First-principles data

Compound  Symmetry  System  Functional  Remark  Result  measured
Be₃N₂  P6₃/mmc  (101̄0) surface  r²SCAN  -  ionisation energy 5.16 eV  -
RbKNb₂O₆  P4/mmm  -  r²SCAN  -  bulk modulus K 74 GPa  -
Ti₆PdZn  F4₁32  -  r2SCAN+rVV10  -  mass per unit volume 5.99 g/cm³; energy relative to competing phases 4 meV atom⁻¹; atomisation energy per atom 4.69 eV/atom; DOS at the Fermi level 1.05 per eV per atom  -
Sc₂Ir₃Al₉  C2/c  (311̄) surface  r²SCAN  -  E_surf 1.67 J/m²  -
Pd₃₀Zn₄As  C2/m  -  r²SCAN  the magnetic order is undecided  magnetic moment per atom 0.13 μB per atom  -
Hf₉PdZn₃Pb  P6₃/mmc  -  r2SCAN+rVV10  -  mass per unit volume 12.36 g/cm³; energy relative to competing phases 170 meV atom⁻¹; atomisation energy per atom 5.31 eV/atom; DOS at the Fermi level 0.93 per eV per atom  -
CuVO₃  Imma  -  r2SCAN+U  -  theoretical VBM–CBM gap 0.85 eV  -
RbInTeSe  Ima2  -  HSE  -  theoretical VBM–CBM gap 2.42 eV  -
Mn2GeSi  P21  -  r²SCAN  -  formation energy -0.17 eV/atom  -
Ti₂Se₃S  R3̄m  -  r²SCAN  -  magnetic moment per atom 0.00 μB per atom  -
HoVO₄  I4₁/amd  -  r2SCAN+rVV10  -  mass per unit volume 5.97 g/cm³; energy relative to competing phases -188 meV atom⁻¹  -
Ti(CN₂)₂  Pn3̄m  -  the study of doping limits (r2SCAN, against HSE06's band edges)  -  n-type doping limit below the CBM -0.42 eV  -
Ba2S  P-3m1  -  r²SCAN  -  largest local moment 0.06 μB; spontaneous magnetization 0.00 T; modulus of the electron spin polarization P(EF) 0.00 %; min(E_non-FM) − EFM -34 meV per magnetic atom  -
BaSi₂  P6/mmm  -  r2SCAN+rVV10  -  volume per atom 24.9 Å^3/atom  volume = 26.87 Å³/atom (diffraction)
LaNd₂O₄  R3̄m  -  r²SCAN  4f levels left out  theoretical VBM–CBM gap 0.00 eV  -
4H-SrMnO₃  -  (101̄1) surface  r²SCAN  -  E_surf 1.23 J/m²  -